Simulation summary

Compound, Space group, System, Method, Remark, Result, observed
PtB, No. 63, -, HSE, -, electronic density of states near the Fermi level (within about 0.2 eV) 0.242 states/eV per atom; average Fermi velocity 7.803 10⁵ m/s, -
CaCoMnGe2, No. 119, +1.5% biaxial strain parallel to (001), PBEsol+SOC, -, electronic density of states near the Fermi level (within about 0.2 eV) 0.554 states/eV per atom; largest on-site spin moment 2.432 μB; magnitude of the largest atomic orbital magnetic moment 0.024 μB, -
TiCuGaAl, Pmmm, -, r²SCAN, without LO-TO splitting, ω_max(Γ) 370 1/cm, -
BaSr5S2Se4, No. 12, -, r²SCAN, -, mh* (harmonic average over directions) 0.571 m_0; ω_max(Γ) of the simulation cell 201.8 1/cm; mixing energy relative to Ba3SSe2 and Sr3SSe2 in the Immm structure 9.667 meV per atom, -
MgPbC4N4S4, I-4, -, r²SCAN, without LO-TO splitting, ω_max(Γ) 2192 1/cm, -
TaRu2Pt, No. 12, -, r²SCAN, -, electronic density of states near the Fermi level (within about 0.4 eV) 0.682 states/eV per atom; ω_max(Γ) of the simulation cell 237.5 1/cm, -
SrZnAsH, P3m1, -, WC, -, average electron effective mass 0.12 m_0, -
GaNbO4, No. 82, -, GGA-PBEsol, -, lattice parameter along the a axis 5.960 Å; unit-cell edge length c 8.433 Å; D_calc 2.513 g/cm^3; ⟨dNN⟩ 1.822 Å; minimum first-shell coordination distance d_min of O 1.820 Å; longest center-to-vertex distance in the O coordination polyhedron 1.832 Å, -
Zn5S2Te3, No. 44, -, GGA-PBEsol, -, polycrystalline transverse sound velocity 2.268 km/s; Debye temperature derived from elastic moduli 260.9 K, -
Al2InGaNSb3, No. 38, -, HISS+SOC, doubtful, average electron effective mass 0.53 m_0, -
scheelite-type ZrSiO4, -, -, PET-OMAD-S (machine-learned potential), -, modulus of rigidity (Hill average) 106.8 GPa; Young's modulus (Voigt–Reuss–Hill average) 278.2 GPa; c11 427.6 GPa; c12 187.0 GPa; c13 147.9 GPa; c33 326.2 GPa, "ZrSiO4 (zircon, I41/amd): shear modulus 98.5 GPa (293 K, resonant ultrasound spectroscopy), Young's modulus 226 GPa (ceramic, 293 K, sintered thin rods)"
Ta2Sn, No. 194, -, RPA@r²SCAN, doubtful: it includes the strain energy of another functional's geometry, formation energy 0.10 eV/atom, -
CoRhF6, No. 148, -, r²SCAN-L, doubtful: it includes the strain energy of another functional's geometry, formation energy -1.84 eV/atom, -
InSn, No. 123, uniaxial strain ∥ [100]: +2%, r²SCAN, "doubtful: the k-mesh, or the interpolation on it, may be too coarse; without LO-TO splitting", ω_max(Γ) 80 1/cm, -
Cd2SnGeP4, No. 82, -, GGA-PBEsol, -, average electron effective mass 0.06 m_0, -
Sr2Y, No. 166, -, r²SCAN, -, formation energy 0.21 eV/atom, -
PNO2F6, No. 12, -, rVV10, doubtful, lattice parameter along the a axis 8.680 Å, -
VMoPt4, No. 47, -, r²SCAN, -, mean atomic volume 14.8 Å3/atom, -
delafossite LuAgO2, -, -, HSE, -, calculated VBM–CBM gap 3.51 eV, -
Ba2GaNbO6, Fm-3m, -1.5% biaxial strain in the (111) plane, r²SCAN, -, static dielectric constant 28.0, -
Ba2Te2SeS, P1, -1.2% biaxial strain in the (001) plane, r²SCAN, -, mean atomic volume 36.4 Å3/atom, -
CrRh2Sn, No. 139, -, GGA-PBEsol, -, formation energy -0.31 eV/atom, -
TiTaNb2, No. 216, -, r²SCAN, -, electronic density of states near the Fermi level (within about 0.2 eV) 1.694 states/eV per atom; average Fermi velocity 4.232 10⁵ m/s, -
Ga4AlInAs2Sb4, No. 5, -, PET-OMAD-S (machine-learned potential), -, bulk modulus B 52 GPa, -